Computed values

* Li3NbO4 (space group I4/mmm): r²SCAN cell volume per atom 9 Å³ per atom; vs lab value: Li3NbO4 (C2/m): volume = 9.48 Å³/atom (300 K, diffraction)
* C16H22Br6F2N2Sn (space group P-1): SevenNet-l3i5+D3(BJ) (machine-learned potential) cell volume per atom 12 Å³ per atom; vs lab value: volume = 12.91 Å³/atom (296 K, diffraction)
* Zn₂Ni₃Y₃N₂ (space group R-3m): r²SCAN cell volume per atom 16 Å³ per atom
* ordered Mg₀.₅Zn₀.₅O (space group I-42d), (001)-plane biaxial strain: +1.5%: MACE-MPA-0 (machine-learned potential) cell volume per atom 12 Å³ per atom
* SnCdAsSb (space group Cc): optPBE-vdW cell volume per atom 33 Å³ per atom
* Al₂Nb₃ (space group P4/mbm), at 20 GPa: PET-MAD-S 1.6 (machine-learned potential) cell volume per atom 15 Å³ per atom
* BiSbSeTe₂ (space group R3m): PET-OMat-S+D3(BJ) (machine-learned potential) cell volume per atom 31 Å³ per atom
* PtPdLa₂Ge₂N₂ (space group P-4m2), -0.8% axial strain in the [110] direction: PBEsol cell volume per atom 17 Å³ per atom